DFT results

With DFT (PBEsol), we obtain for a (110) film of Fe2CuAl3 (about 8 Å thick) a net magnetic moment μ of 0.34 μB per atom.

Calculations on UBiTe (space group P4/nmm) with vdW-DF2 yield a net magnetic moment μ of 0.91 μB per atom. In experiments on it, the saturation moment per atom is 0.7333 μB (single crystal, along c, 2 K, VSM magnetisation against field).

Calculations on Cu<sub>2</sub>AgNi (11-20) (space group R3m, no. 160) (3.9 Å thin film) with DFT (PBEsol) yield a net magnetic moment μ of 0.13 μB per atom.

Calculations on a film with its surfaces parallel to the (101) planes of Ga<sub>2</sub>Co<sub>4</sub>Mn<sub>2</sub>C (thickness ≈ 8 Å, indices referred to the ordered cell, Ni substituted for the outermost Co) with r2SCAN meta-GGA yield a net magnetic moment μ of 1.03 μB per atom.